DFT-LDA run on AlB2-type niobium diboride (P6/mmm, No. 191) finished: N(E) within ~0.2 eV of E_F = 0.328 states/eV per atom, Fermi-surface average of v_F = 8.484 10⁵ m/s
DFT (PBEsol) run on rock-salt PbSe (Fm-3m), -0.5% biaxial strain in the (111) plane finished: a-axis length = 6.094 Å, crystallographic density D_x = 8.401 g/cc, mean distance to the closest neighbouring atom = 3.047 Å, shortest Se–neighbor distance in the first coordination shell = 3.047 Å, longest Se–neighbour distance in the first coordination sphere = 3.047 Å, ε_⊥ (normal to the (111) plane) = 0.546 %; vs observed: unstrained PbSe (cF8, Fm-3m): a = 6.12 Å; unstrained PbSe (clausthalite, Fm-3m): density = 8.2 g/cm³
PBE0 run on InBN2 (P3m1) finished: calculated band gap E_g = 2.69 eV
PET-MAD-S 1.6+D3(BJ) (machine-learned potential) run on cubic double perovskite GaSr₂SbO₆, ε_biax = +1% in the (110) plane finished: strain energy = 2.624 meV per atom, average of the two in-plane principal stresses (tension taken as positive) = 3.411 GPa
PBE+D3(BJ) run on rhombohedral LiAsNF (R3m, No. 160) finished: C44 = 2.52 GPa
GFN1-xTB (tight binding) run on trigonal ordered CuCl₀.₅Br₀.₅ (P3m1, No. 156) finished: atomic volume = 22.6 A^3/atom
PET-OMAD-S (machine-learned potential) run on tetragonal BiMgK (P4/nmm, No. 129) (remark: without LO-TO splitting) finished: highest Γ-point phonon frequency = 240 cm⁻¹
PBE+D3(BJ) run on tetragonal SrK₄Se₂F₂ (P4/mmm, No. 123) finished: directionally averaged hole effective mass (harmonic mean) = 2.347 m₀
GW (G0W0 from PBE) run on orthorhombic Cs₂Se₃ (Cmc2₁, No. 36) finished: calculated E_g (direct) = 1.847 eV
PET-OMAD-S (machine-learned potential) run on rhombohedral Ga₂PCl (R3̄m, No. 166) finished: heat of formation = -0.32 eV per atom
DFT (PBEsol) run on In4GaBP6 (Cm) finished: heat of formation = -0.10 eV per atom
DFT-LDA run on RhCoS₂Br₂, 2D sheet, keeping the CoCrS₂Br₂ lattice (remark: doubtful) finished: work function Φ = 5.93 eV
revTPSS run on tetragonal In₈AgCuMn₂ (P422, No. 89) finished: N(E) within ~0.4 eV of E_F = 0.481 states/eV per atom, maximum local spin moment = 3.380 μ_B
PBE+U run on cubic RhIr₆Gd₄Ge₆ (Im3̄m, No. 229) finished: total magnetic moment per atom = 1.68 μB/atom
DFT (PBEsol) run on tetragonal SnSrLi₂S₄ (I4̄2m, No. 121), P = 3 GPa finished: dilatation ΔV/V = -6.226 %
SevenNet-l3i5 (machine-learned potential) run on TlO4Cl (F-43m), +2.25% biaxial strain in the (110) plane finished: strain energy = 1.154 meV per atom, average of the two in-plane principal stresses (tension taken as positive) = 0.404 GPa
DFT-LDA run on rhombohedral ZnScInO₄ (R3m, No. 160), +2% uniaxial deformation along [112̄0], cell otherwise fixed finished: calculated band gap E_g = 1.81 eV
PBE+D3(BJ) run on trigonal ordered In₀.₇₅Ga₀.₂₅Se (P3m1, No. 156), (0001) biaxial strain, ε_∥ = +2%, ε_⊥ = 0 finished: strain energy = 5.684 meV per atom, average of the two in-plane principal stresses (tension taken as positive) = 1.583 GPa
DFT-LDA run on hexagonal chromium monoantimonide (P6₃/mmc, No. 194), keeping the CrAs lattice (remark: doubtful) finished: Fermi-surface average of v_F = 3.025 10⁵ m/s
DFT (PBE) run on hexagonal diamond Sn (P63/mmc) (remark: without LO-TO splitting) finished: highest Γ-point phonon frequency = 182 cm⁻¹; vs observed: Sn (beta-Sn, body-centred tetragonal, I41/amd): highest zone-centre phonon = 125.1 cm⁻¹ (300 K, Raman scattering)
HSEsol run on orthorhombic Ti₂WHfO₈ (Cmmm, No. 65), -3% uniaxial deformation along [100], cell otherwise fixed finished: total magnetic moment per atom = 0.17 μB/atom
PBE+D3(BJ) run on WMoP2Br2 (P-6m2) finished: atomic volume = 18.0 A^3/atom
WC run on cubic Laves phase Ir₂Ca finished: N(E) within ~0.2 eV of E_F = 0.955 states/eV per atom
DFT (PBE) run on monoclinic PtHfS₂Te₂ (Pm, No. 6), ε_biax = +2% in the (001) plane (remark: doubtful: the gap is so narrow that the bands may be crossed or inverted) finished: calculated band gap E_g = 0.09 eV
DFT (PBEsol) run on stannite Cu2CdSnS4 (I-42m) (remark: doubtful: the gap is so narrow that the bands may be crossed or inverted) finished: calculated E_g (direct) = 0.033 eV; vs observed: band gap = 1.29 eV (stannite, direct)
DFT (PBE) run on Sc2AlN3 (I4/mmm) (remark: doubtful) finished: softest optical mode frequency at q = 0 (negative if unstable) = 74.92 cm⁻¹
DFT (PBE) run on tetragonal Ir₄KO₈ (I4/m, No. 87) (remark: doubtful: the average over energy may be far from the value at the Fermi level itself, and can even change the other way) finished: N(E) within ~0.4 eV of E_F = 0.539 states/eV per atom
PET-OMat-S (machine-learned potential) run on rhombohedral ZnGaAlO₄ (R3m, No. 160), +3% strain applied along the [112̄0] axis finished: strain energy = 3.858 meV per atom, uniaxial stress σ (positive in tension) = 3.873 GPa
DFT (PBE) run on monoclinic ordered Hf₀.₅Zr₀.₅O₂ (P2₁, No. 4), ε_biax = +0.8% in the (100) plane finished: electron effective mass m* = 1.44 m₀
r2SCAN meta-GGA run on perovskite thallium manganese trifluoride, +2.25% strain applied along the [001] axis finished: electron effective mass m* = 0.47 m₀
DFT (PBE) run on orthorhombic Li₂FBr (Pmmn, No. 59) finished: calculated band gap E_g = 3.72 eV
HSE06@PBE run on orthorhombic Zr₂PbBaO₆ (Pmm2, No. 25), +1% strain applied along the [010] axis finished: calculated E_g (direct) = 4.999 eV